Calculated properties

formula  space group  system  expt.  functional  remark  result
Zr₂PtNiSn₂  #160  uniaxial strain ε = +3% along [11̄00]  -  r²SCAN  -  theoretical VBM–CBM gap 0.68 eV
SnO  #31  biaxially strained by +1.2% in the (010) plane  unstrained SnO (P4/nmm): volume 17.46 Å³/atom (diffraction)  rVV10  -  cell volume per atom 20.1 A^3/atom
WTiO₄  #65  biaxially strained by -2% in the (010) plane  -  GGA-PBE  -  electronic DOS in a window of about ±0.2 eV centered on the Fermi energy 0.579 states/eV per atom; energy relative to the unstrained structure 18.17 meV/atom; ⟨σ∥⟩ (tension positive) -13.39 GPa
CoZnO₂  #156  biaxially strained by -1.2% in the (0001) plane  -  GGA-PBEsol  -  cell volume per atom 11.4 A^3/atom
Ta₃FeS₆  #182  -  -  PET-OMat-S (machine-learned potential)  -  cell volume per atom 16.6 A^3/atom
Hf2GeNbO8  Amm2  -  -  PET-OMat-S (machine-learned potential)  -  minimum optical phonon frequency ω_min at the Γ point (imaginary modes negative) -76.80 cm⁻¹
SnTe  -  atomically thin sheet, -0.75% in-plane uniaxial strain perpendicular to the shortest lattice vector  -  GGA-PBE  doubtful: the k-points may have missed a band edge, or a crossing of bands  E_vac − E_CBM 3.44 eV
NaCrSe₂  #166  -  saturation moment per atom 0.75 μB (single crystal, in a saturating field, 2 K, SQUID magnetometry)  PBE+U  -  net spin moment 0.75 μ_B/atom
Ca₂AgO₆I  #225  -  -  GGA-PBEsol  -  cell volume per atom 13.6 A^3/atom
AcN  #186  biaxially strained by -0.75% in the (0001) plane  -  PET-OMat-S (machine-learned potential)  without LO-TO splitting  highest phonon wavenumber at q = 0 (without LO–TO splitting) 409 cm⁻¹
W₂MoO₉  #65  uniaxial strain ε = -1.5% along [010]  -  GGA-PBE  -  energy relative to the unstrained structure 3.911 meV/atom; uniaxial stress (tension positive) -5.162 GPa
marcasite-type CoSb₂  -  uniaxial strain ε = -1% along [010]  -  PET-MAD-S 1.6 (machine-learned potential)  -  cell volume per atom 20.1 A^3/atom